CO in P2_13, #198 by rev-vdW-DF2 (remark: without LO-TO splitting) → highest zone-center phonon frequency 2123 cm⁻¹ [experiment: highest zone-centre phonon 2139 cm⁻¹ (Raman scattering)]
MgY3N in Pm-3m, #221, biaxially strained by +3% in the (001) plane by DFT (r2SCAN) (remark: without LO-TO splitting) → highest zone-center phonon frequency 372 cm⁻¹
Pb5SnTe6 in C2/m, +0.75% biaxial strain in the (100) plane by hybrid DFT (HSE06) (remark: without LO-TO splitting) → highest zone-center phonon frequency 106 cm⁻¹
Ge2Sn4Se5Te in P3m1, #156 by N12 (remark: without LO-TO splitting) → highest zone-center phonon frequency 176 cm⁻¹
C11b Cr2Al by hybrid DFT (HSE06) (remark: without LO-TO splitting) → highest zone-center phonon frequency 439 cm⁻¹
Li4SrAs2 in R-3m, #166 by DFT (PBEsol) (remark: without LO-TO splitting) → highest zone-center phonon frequency 426 cm⁻¹
CaInAlGe2 in P3m1, on the lattice of SrInAlGe2 by DFT (r2SCAN) (remark: without LO-TO splitting) → highest zone-center phonon frequency 257 cm⁻¹
Au2GaAlO4 in Pnnm by DFT (PBEsol) (remark: without LO-TO splitting) → highest zone-center phonon frequency 713 cm⁻¹
ScInS3 in P21/m, +0.75% uniaxial strain along [010] by r2SCAN+D3(BJ) (remark: without LO-TO splitting) → highest zone-center phonon frequency 385 cm⁻¹
HfIrCu in Cmcm, #63, biaxially strained by -0.75% in the (010) plane by DFT (r2SCAN) (remark: without LO-TO splitting) → highest zone-center phonon frequency 240 cm⁻¹
GeSb2Se2Te2 in R-3m, -1% biaxial strain in the (10-10) plane by PET-OMat-S (machine-learned potential) (remark: without LO-TO splitting) → highest zone-center phonon frequency 176 cm⁻¹
YNaOS in R-3m, #166 by SevenNet-l3i5 (machine-learned potential) (remark: without LO-TO splitting) → highest zone-center phonon frequency 548 cm⁻¹